Simulation summary

formula & space group & case & theory & remark & volume [Å³/atom] & observed \\
\hline
hexagonal HgSSeZn & P6$_{3}$mc, hexagonal & - & BEEF-vdW & - & 25.9 & - \\
monoclinic Bi$_{4}$Sb$_{3}$Se & Pm, monoclinic & - & DFT-LDA & - & 30.3 & - \\
monoclinic C$_{6}$N$_{6}$O$_{3}$ & P2$_{1}$/c, monoclinic & P = 4 GPa & rVV10 & - & 10.9 & C6N6O3 (P21/c) at ambient pressure: volume = 13.90 Å³/atom (293 K, diffraction) \\
Tb3ZrAs4 & Cmmm & - & GGA-PBEsol & - & 22.5 & - \\
trigonal Al$_{2}$S$_{2}$Se$_{3}$Zn$_{2}$ & P-3m1, trigonal & - & PET-MAD-S 1.6+D3(BJ) (machine-learned potential) & - & 20.9 & - \\
orthorhombic Ag$_{3}$AsS$_{4}$ & Pmn2$_{1}$, orthorhombic & P = 0.5 GPa & GGA-PBEsol & - & 21.6 & Ag3AsS4 (Pmn21) at ambient pressure: volume = 22.33 Å³/atom (diffraction) \\
Ni2PdCuIn8 & P422 & - & r²SCAN & - & 19.1 & - \\
tetragonal Sc$_{2}$Ni$_{4}$AlSi$_{3}$ (scandium nickel aluminum silicide) & P-4m2, tetragonal & - & GGA-PBEsol & - & 13.8 & - \\
Cu3In2 & P-3m1 & - & r²SCAN & - & 16.7 & - \\
monoclinic C$_{2}$H$_{6}$Cl$_{2}$SO & P2$_{1}$, monoclinic & P = 2 GPa & r2SCAN+D3(BJ) & - & 11.1 & - \\
rhombohedral As$_{5}$BGa$_{3}$In & R3m, rhombohedral & P = 2 GPa & mBEEF & - & 21.5 & - \\
orthorhombic TiNbRh$_{6}$In$_{4}$ intermetallic & Cmmm, orthorhombic & - & r²SCAN & - & 16.3 & - \\
orthorhombic MgHg$_{2}$Zn$_{2}$Te$_{5}$ (magnesium mercury zinc telluride) & Imm2, orthorhombic & - & r²SCAN & - & 32.3 & - \\
Bi4Te4SeS & P2/m & -1.5% uniaxial strain along [010] & HSE06+D3 & - & 31.9 & - \\
tetragonal MgHf$_{3}$N$_{4}$ (magnesium hafnium nitride) & I4/mmm, tetragonal & - & mBEEF & - & 11.0 & - \\
Sc2CoPb & P4/mmm & - & MACE-MPA-0 (machine-learned potential) & - & 19.8 & - \\
orthorhombic Ca$_{3}$LaSe$_{4}$ (calcium lanthanum selenide) & Cmmm, orthorhombic & -1.5% axial strain in the [010] direction & r²SCAN & - & 26.5 & - \\
4H-Ge & - & +2% axial strain in the [0001] direction & PET-MAD-S 1.6 (machine-learned potential) & - & 23.3 & unstrained Ge (Fd-3m): volume = 22.64 Å³/atom (298 K, diffraction) \\
PdCu4 & C2/m & - & GGA-PBEsol & - & 12.1 & PdCu4 (P42/m): volume = 12.44 Å³/atom (diffraction) \\
monoclinic HfTiZr$_{2}$Te$_{8}$ (hafnium titanium zirconium telluride) & C2, monoclinic & - & optB88-vdW & - & 30.6 & - \\
tetragonal Mn$_{3}$Au$_{5}$ intermetallic & P4/mmm, tetragonal & - & GGA-PBEsol & - & 15.9 & - \\
monoclinic Bi$_{4}$Pb$_{4}$Se$_{5}$Te$_{5}$ & Pm, monoclinic & (001)-plane biaxial strain: +1.6% & GFN1-xTB (tight binding) & - & 28.4 & - \\
tetragonal HfMoN$_{2}$ (hafnium molybdenum nitride) & P4/mmm, tetragonal & - & optB88-vdW & - & 11.1 & - \\
monoclinic RbSc$_{5}$Se$_{4}$Te$_{4}$ & Cm, monoclinic & (001)-plane biaxial strain: +2.4% & CHGNet 0.3.0+D3(BJ) (machine-learned potential) & - & 27.5 & - \\
Y6CoBiSb & P-6 & +3% biaxial strain in the (10-10) plane & PET-MAD-S 1.6 (machine-learned potential) & - & 28.2 & - \\
orthorhombic Pt$_{3}$Cu$_{5}$ intermetallic & Cmmm, orthorhombic & - & r2SCAN-L & - & 13.4 & - \\
tetragonal Be$_{2}$Cd$_{3}$SSe$_{4}$ & I-4m2, tetragonal & (001)-plane biaxial strain: +3% & HSE & - & 23.6 & - \\
trigonal Te & P3$_{1}$21, trigonal & -1.2% axial strain in the [0001] direction & GGA-PBEsol & doubtful: it relaxed to a cell whose proportions differ from the given one's by over 8% & 31.7 & unstrained Te (P3121): volume = 33.99 Å³/atom (diffraction) \\
Sr3LaAg4 & R-3m & - & GGA-PBEsol & - & 27.7 & - \\
monoclinic Pb$_{3}$SeSn$_{2}$Te$_{4}$ & Cm, monoclinic & - & GGA-PBEsol & doubtful: it relaxed to a cell whose proportions differ from the given one's by over 8% & 31.4 & - \\
monoclinic Fe$_{2}$Pt$_{3}$Co$_{7}$ intermetallic & C2/m, monoclinic & - & r²SCAN & - & 12.4 & - \\
Pb4Hg2Se5Te & P-3m1 & - & HSE & - & 28.1 & - \\